Compound & Symmetry & Case & experiment & Theory & Remark & Calculated smallest direct gap [eV] \\
\hline
ordered GeSe$_{0.5}$S$_{0.5}$ & #26 & (001) plane strained biaxially by -1.2% & unstrained GeSe0.5S0.5 (alloy, Pnma): smallest direct gap 1.38 eV (polarised absorption and photoreflectance) & HSE06@PBE & - & 1.525 \\
cubic perovskite TiCaO$_{3}$ & - & relaxed from Cmmm & TiCaO3 (orthorhombic perovskite, Pnma): smallest direct gap 3.5 eV (Gamma-Gamma, approximate) & r2SCANh & - & 3.654 \\
ordered In$_{0.5}$Ga$_{0.5}$N & #31 & -2% uniaxial strain parallel to [010] & In0.5Ga0.5N (alloy, wurtzite, P63mc): band gap 1.75 eV (film, 295 K, optical absorption) & HSE06@PBE & - & 1.351 \\
molybdenum oxide MoO$_{3}$ & #40 & - & MoO3 (orthorhombic alpha-MoO3, Pnma): smallest direct gap 3.2 eV (nanostructure, diffuse reflectance spectroscopy) & r2SCAN+D3(BJ) & - & 3.426 \\
MgZn3S4 & P3m1 & +0.75% biaxial strain in the (0001) plane & Zn0.75Mg0.25S (alloy, P63mc): band gap 3.95 eV (film, 300 K, optical transmission) & HSE & - & 3.557 \\
In2AlP2As & P3m1 & - & - & GGA-PBE & - & 0.704 \\
potassium gold antimonide K$_{3}$Au$_{3}$Sb$_{2}$ & #166 & uniaxial strain ∥ [0001]: +1.5%, transverse dimensions constant & - & HSE06@PBE & - & 1.631 \\
GeSiN$_{2}$O & #8 & -0.5% uniaxial strain parallel to [100] & - & HSE06@PBE & - & 4.940 \\
Ga3Al3As5Sb & P3m1 & - & - & r2SCAN+D3(BJ) & doubtful: the gap is so narrow that the bands may be crossed or inverted & 0.135 \\
tin oxide SnO$_{2}$ & #227 & 1.5 GPa & SnO2 (P42/mnm): band gap 3.5 eV (n-type electrode) & WC & - & 1.873 \\
strontium aluminum hafnium oxide SrAl$_{2}$HfO$_{6}$ & #123 & - & - & HSE06@PBE & - & 4.669 \\
wurtzite ZnO & P63mc & - & band gap 3.44 eV (0 K, direct) & GW (G0W0@PBE) & - & 2.156 \\
Y3Si6N11 & P4bm & -2.25% biaxial strain in the (110) plane, other dimensions held & - & HSE06@PBE & - & 4.624 \\
Cd4SeSTe2 & Pm & +1.2% biaxial strain in the (001) plane & - & HSE & - & 0.595 \\
indium gallium aluminum phosphide InGa$_{4}$AlP$_{6}$ & #146 & (0001) plane strained biaxially by -1% & - & HSE06@PBE & - & 2.247 \\
beta-GaInO$_{3}$ & - & - & band gap 3.3 eV (β-Ga2O3 type, approximate) & GGA-PBE & - & 1.460 \\
Al$_{6}$AsP$_{2}$Sb$_{3}$ & #8 & +1.6% uniaxial strain parallel to [001] & - & HSE06@PBE & - & 0.915 \\
magnesium zinc oxide MgZn$_{2}$O$_{3}$ & #156 & (0001) plane strained biaxially by -0.75% & MgZn2O3 (alloy, P63mc): band gap 3.99 eV (film, optical transmission) & HSE06@PBE & - & 2.961 \\
Sc2GeSiO7 & Cm & - & - & HSE & - & 6.513 \\
Cd$_{3}$BeS$_{2}$Se$_{2}$ & #156 & (11$\bar{2}$0) plane strained biaxially by +0.5% & - & HSE06@PBE & - & 1.745 \\
alpha-ScHO2 & Pnma & - & - & r2SCAN+D3(BJ) & - & 5.270 \\
2H-InCuO$_{2}$ & #194 & - & - & GW (G0W0@PBEsol) & - & 1.869 \\
Mg$_{3}$HgS$_{2}$Se$_{2}$ & #156 & - & - & GW (G0W0@PBE) & - & 1.929 \\
tetragonal MgF$_{2}$ & - & biaxially strained by +1% in the (001) plane, cell otherwise fixed & unstrained MgF2 (P42/mnm): band gap 12.4 eV (reflectance) & GGA-PBEsol & - & 6.796 \\
barium zirconium tin oxide Ba$_{2}$ZrSnO$_{6}$ & #123 & +1.5% uniaxial strain parallel to [001] & unstrained BaZr0.5Sn0.5O3 (alloy, Pm-3m): band gap 4.2 eV (UV-vis diffuse reflectance at room temperature) & HSE06@PBE & - & 4.179 \\
yttrium hafnium oxide Y$_{2}$Hf$_{2}$O$_{7}$ & #12 & - & - & GGA-PBEsol & - & 4.486 \\
zinc sulfide ZnS & #186 & - & ZnS (β, F-43m): band gap 3.66 eV & HSE06@PBE & - & 3.403 \\
Ge$_{2}$Si & #12 & - & - & GGA-PBEsol & - & 0.984 \\
ordered Sn$_{0.5}$Ge$_{0.5}$O$_{2}$ & #9 & - & - & HSE06@PBE & - & 4.440 \\
La4TeS3O4 & Cm & - & - & HSE & - & 2.697 \\
HfGe$_{3}$O$_{8}$ & #12 & - & - & GGA-PBE & - & 1.603 \\
TiNF & #216 & - & - & HSE & - & 3.763 \\